Calculated properties

With PBE, we obtain for Hf1 O8 Si2 Zr1 in No. 119 (+6.75% shear deformation between [110] and [001]) a strain energy of 16.31 meV atom⁻¹ and a shear stress of 6.899 GPa.

With PBE, we obtain for body-centered cubic tantalum metal (biaxially strained by +2% in the (001) plane) a ρ_calc of 16.17 g cm⁻³, an average nearest-neighbor distance of 2.891 Å, a shortest bond length from Ta to its first coordination sphere of 2.891 Å, a distance from Ta to its farthest first-shell neighbor of 2.891 Å and a strain perpendicular to the (001) plane of -2.251 %. As measured, unstrained Ta (cubic, Im-3m) has a density of 16.6 g/cm³.

Calculations on TiMoS4 in P-6m2 (at 2 GPa) with PBE+D3(BJ) yield a mean atomic volume of 17.1 Å^3/atom.

Calculations on Ag1 Cu1 Na2 O4 in No. 38 with PBE+D3(BJ) yield a computed band gap of 0.41 eV.

Calculations on Co6 Ta1 W1 in No. 187 (biaxially strained by -0.75% in the (11-20) plane) with PBEsol yield a density of electronic states g(E) within roughly 0.2 eV on either side of the Fermi level of 0.935 states/eV per atom, a strain energy of 2.209 meV atom⁻¹ and a half-trace of the in-plane stress tensor (compression negative) of -4.252 GPa.

Calculations on As1 Bi2 In2 La1 in No. 187 (under 1 GPa pressure) with LDA yield a computed band gap of 0.00 eV.

With PBEsol, we obtain for Al2 Li3 O6 Ti1 in No. 12 an average distance from the Ti site to its 6 nearest neighbors of 2.031 Å.

Calculations on copper diphosphide in No. 14 (uniaxial strain ∥ [010]: +2.4%) with r2SCAN yield a mean atomic volume of 16.1 Å^3/atom. In experiments on unstrained CuP2 (P21/c), the volume is 16.14 Å³/atom (diffraction).

Calculations on As1 Au1 Bi1 Br1 in No. 160 with PET-OMAD-S+D3(BJ) (machine-learned potential) yield a ΔE_f of 0.05 eV atom⁻¹.

Calculations on Ag2Ga2SSe3 in P3m1 (on the lattice of In2Ga2SSe3) with PBE+D3(BJ) yield a lowest ω_opt(Γ) (< 0 if imaginary) of -57.39 cm⁻¹.

With PET-OMat-S (machine-learned potential), we obtain for niobium monocarbide in No. 194 a mean atomic volume of 13.4 Å^3/atom. As measured, NbC (Fm-3m) has a volume of 11.16 Å³/atom (diffraction).

With rev-vdW-DF2, we obtain for CsCl-type RhIn in Pm-3m a density of electronic states g(E) within roughly 0.2 eV on either side of the Fermi level of 0.597 states/eV per atom and a mean Fermi velocity ⟨v_F⟩ of 3.910 10⁵ m/s.

With PBEsol, we obtain for 10H-ZnS in P63mc (+1.5% biaxial strain in the (0001) plane) a harmonic mean of the directional hole effective masses of 0.363 mₑ. Experimentally, unstrained ZnS (phase not stated) has a hole mass of 0.57 m_e (weighted average).

Calculations on ordered ZnSe0.75S0.25 in No. 221 with PBE yield a density of electronic states g(E) within roughly 0.2 eV on either side of the Fermi level of 0.250 states/eV per atom.

With PBEsol, we obtain for O5 Sn1 W1 in No. 26 (+3% biaxial strain parallel to (100), zero out-of-plane strain) an average nearest-neighbor distance of 1.862 Å and a distance from O to its farthest first-shell neighbor of 2.051 Å.

With PBE+U, we obtain for Na5Fe2Cr5O12 in C2 a length of lattice vector a of 5.505 Å, a unit-cell edge length b of 9.235 Å, a lattice constant c of 10.17 Å and an interaxial angle β in the conventional cell of 99.50 °.